Simulation summary

Formula	Symmetry	Case	Theory	Remark	Result	experiment
Ti2As	P4/nmm	-	optB86b-vdW	-	formation enthalpy -0.86 eV/atom	-
KSbSn	P3m1	-	DFT-LDA	-	theoretical minimum direct band gap 0.371 eV	-
B<sub>2</sub>Ir<sub>2</sub>Y	Fddd	-	hybrid DFT (HSE06)	-	formation enthalpy -0.88 eV/atom	-
LuTaS4	C2/c	+1.5% uniaxial strain along [001]	optB88-vdW	-	elastic strain energy 0.743 meV/atom; uniaxial stress σ (positive in tension) 1.837 GPa	-
GeSbSe<sub>3</sub>	R-3	-0.5% strain applied along the [1-100] axis	rVV10	-	elastic strain energy 0.116 meV/atom; uniaxial stress σ (positive in tension) -0.269 GPa	-
HfAgPtPd	Pmmm	-	DFT (r2SCAN)	-	formation enthalpy -0.56 eV/atom	-
BaMgBiH	P4/nmm	-	DFT (r2SCAN)	-	CBM effective mass 0.34 m_0	-
SrCaBi2O6	R3	-2.25% biaxial strain in the (10-10) plane	DFT (PBEsol)	-	static dielectric constant 20.9	-
Cl<sub>6</sub>LiOs	P-1	-	DFT (PBEsol)	-	average volume per atom 21.7 Å³ per atom	-
PbSr<sub>4</sub>Te<sub>5</sub>	I4/mmm	-	PET-OMat-S (machine-learned potential)	-	bulk elastic modulus 34 GPa	-
GeMnSc	P-62m	-	PBEsol+DMFT	-	theoretical VBM–CBM gap 0.00 eV	-
AgCuTi<sub>8</sub>Zn<sub>2</sub>	I4/mmm	-	DFT (PBEsol)	-	electronic density of states near the Fermi level (within about 0.4 eV) 0.869 states/eV per atom; ΔH<sub>mix</sub> relative to Ti<sub>4</sub>AgZn (P4/mmm) and Ti<sub>4</sub>CuZn (P4/mmm) 11.84 meV/atom	-
ScO2	C2/m	-1.5% uniaxial strain along [100]	hybrid DFT (HSE06)	-	a 6.454 Å; b-axis length 3.384 Å; c-axis lattice parameter 5.771 Å; crystal density 4.077 g/cm³; average nearest-neighbor distance ⟨d<sub>NN</sub>⟩ 1.867 Å; shortest center-to-vertex distance in the O coordination polyhedron 1.423 Å	-
HgZn2In2O6	R3m	-	DFT (PBEsol)	-	average volume per atom 13.6 Å³ per atom	-
PdTa	P4/mmm	-	DFT (r2SCAN)	-	bulk elastic modulus 223 GPa	-
BaCu2P2	P4/nmm	-	hybrid DFT (HSE06)	-	formation enthalpy -0.55 eV/atom	-
AuInPd<sub>4</sub>	C2/m	-	DFT (PBEsol)	-	electronic density of states near the Fermi level (within about 0.2 eV) 0.478 states/eV per atom; modulus of rigidity (Hill average) 51.19 GPa; Hill-averaged Young's modulus 140.2 GPa; Voigt-Reuss-Hill Poisson ratio ν<sub>VRH</sub> 0.369; aggregate compressional wave velocity V<sub>P</sub> 4.353 km/s; transverse acoustic velocity v<sub>T</sub> in polycrystalline form 1.981 km/s	-
chalcopyrite GeP<sub>2</sub>Zn	-	-	DFT (PBEsol)	-	formation enthalpy -0.21 eV/atom	formation enthalpy = -96.7 kJ/mol
BrCaSeTl	R3m	-	LDA (VWN)	-	orientationally averaged effective hole mass (harmonic average) 0.497 m_0	-
As<sub>2</sub>SiTa<sub>3</sub>Zr<sub>3</sub>	P-62m	-	AM05	-	electronic density of states near the Fermi level (within about 0.2 eV) 1.111 states/eV per atom	-
AcClS	F-43m	+0.5% (111) biaxial strain	PET-OMat-S (machine-learned potential)	-	elastic strain energy 0.301 meV/atom; avg. in-plane stress (+ = tension) 0.329 GPa	-
AlCOSc	R-3m	-	DFT-LDA	doubtful: it includes the strain energy of another functional's geometry	formation enthalpy -1.91 eV/atom	-
RbTlIn2Cl4	P2/m	+3.6% biaxial strain in the (010) plane	hybrid DFT (HSE06)	-	theoretical VBM–CBM gap 2.85 eV	-
inverse Heusler CoFe<sub>2</sub>Si	F-43m	(001) plane strained biaxially by +1.5%, remaining dimensions unchanged	SCAN	-	net magnetization 1.26 μB per atom	unstrained CoFe2Si (F-43m): saturation moment per atom = 1.22 μB (polycrystal, 5 K, SQUID magnetometry at 5 T)